Computed values

* C28H22O2S4 (P21/c), at 1 GPa: r²SCAN+D3(BJ) lattice parameter a 10.45 Å, lattice parameter b 5.335 Å, c lattice constant 20.11 Å, calculated density 1.562 g/cc, mean nearest-neighbor separation 1.191 Å, minimum first-shell distance around H 1.077 Å; vs measured: C28H22O2S4 (P21/c): a = 10.771, b = 5.514, c = 20.877 Å (single crystal, 293 K, single-crystal X-ray diffraction, on the paper's own axes)
* Zr2TaTe6 (C2/m): rev-vdW-DF2 lattice parameter a 15.03 Å, lattice parameter b 3.833 Å, c lattice constant 9.456 Å, calculated density 7.278 g/cc, mean nearest-neighbor separation 2.854 Å, lattice parameter β (conventional cell) 109.0 deg
* Y2TaN3O (Immm): r2SCAN lattice parameter a 3.884 Å, lattice parameter b 3.984 Å, c lattice constant 12.26 Å, calculated density 7.295 g/cc, mean nearest-neighbor separation 2.063 Å
* dhcp Co (P63/mmc), nonmagnetic calculation: PBEsol lattice parameter a 2.408 Å, c lattice constant 7.843 Å, calculated density 9.937 g/cc, mean nearest-neighbor separation 2.404 Å; vs measured: Co (hexagonal, P63/mmc): density = 8.86 g/cm³ (single crystal, 298 K)
* HfTiPt3Ni3 (Fmmm): r2SCAN lattice parameter a 7.570 Å, lattice parameter b 7.707 Å, c lattice constant 15.22 Å, calculated density 14.78 g/cc, mean nearest-neighbor separation 2.635 Å, minimum first-shell distance around Ni 2.623 Å
* tantalum phosphide TaP (I41md), under uniaxial strain of +1.6% in the [110] direction: r2SCAN lattice parameter a 3.348 Å, c lattice constant 11.33 Å, calculated density 11.08 g/cc, mean nearest-neighbor separation 2.528 Å, minimum first-shell distance around P 2.528 Å, maximum first-shell bond length around phosphorus 2.564 Å; vs measured: unstrained TaP (I41md): density = 11.1 g/cm³; unstrained TaP (NbAs type, I41md): a = 3.319, c = 11.341 Å
* Zr3Te (I-4): PBEsol lattice parameter a 11.26 Å, c lattice constant 5.595 Å, calculated density 7.515 g/cc, mean nearest-neighbor separation 2.874 Å
* Ga3B3As4Bi2 (P3m1): r2SCAN lattice parameter a 3.870 Å, c lattice constant 19.07 Å, calculated density 6.441 g/cc, mean nearest-neighbor separation 2.273 Å, minimum first-shell distance around Ga 2.403 Å
* intermetallic Fe6CoNi5 (P2/m): PBEsol lattice parameter a 6.074 Å, lattice parameter b 2.472 Å, c lattice constant 8.604 Å, calculated density 8.838 g/cc, mean nearest-neighbor separation 2.469 Å, lattice parameter β (conventional cell) 90.20 deg
* yttrium scandium oxide Y3ScO6 (R3): HSE06 lattice parameter a 5.658 Å, c lattice constant 14.80 Å, calculated density 4.949 g/cc, mean nearest-neighbor separation 2.163 Å, minimum first-shell distance around Sc 2.100 Å, maximum first-shell bond length around scandium 2.191 Å
* magnesium copper phosphide MgCu4P2 (P42/mnm): r2SCAN lattice parameter a 7.135 Å, c lattice constant 3.723 Å, calculated density 5.966 g/cc, mean nearest-neighbor separation 2.343 Å
* Ba2PbTe3 (P-3m1), +1% biaxial strain in the (0001) plane: HSE06 lattice parameter a 4.909 Å, c lattice constant 11.77 Å, calculated density 5.847 g/cc, mean nearest-neighbor separation 3.422 Å, minimum first-shell distance around Te 3.344 Å, maximum first-shell bond length around tellurium 3.503 Å
* CoFe (Cmme): PBEsol lattice parameter a 2.774 Å, lattice parameter b 3.959 Å, c lattice constant 7.902 Å, calculated density 8.784 g/cc, mean nearest-neighbor separation 2.405 Å, minimum first-shell distance around Fe 2.405 Å; vs measured: CoFe (phase not stated): density = 8031 kg/m³
* cadmium molybdenum nitride CdMoN2 (P63mc): r2SCAN lattice parameter a 2.968 Å, c lattice constant 12.60 Å, calculated density 8.170 g/cc, mean nearest-neighbor separation 2.110 Å, minimum first-shell distance around Mo 2.078 Å, maximum first-shell bond length around molybdenum 2.126 Å
* wurtzite AlP (P63mc), -2.25% (0001) biaxial strain: PBEsol lattice parameter a 3.772 Å, c lattice constant 6.415 Å, calculated density 2.435 g/cc, mean nearest-neighbor separation 2.334 Å, minimum first-shell distance around P 2.334 Å, maximum first-shell bond length around phosphorus 2.367 Å; vs measured: unstrained AlP (zincblende, F-43m): density = 2.42 g/cm³ (298 K)
* Sn2SeSO10 (C2), P = 6 GPa: HSE06 lattice parameter a 6.786 Å, lattice parameter b 8.251 Å, c lattice constant 6.986 Å, calculated density 4.725 g/cc, mean nearest-neighbor separation 1.648 Å, minimum first-shell distance around O 1.459 Å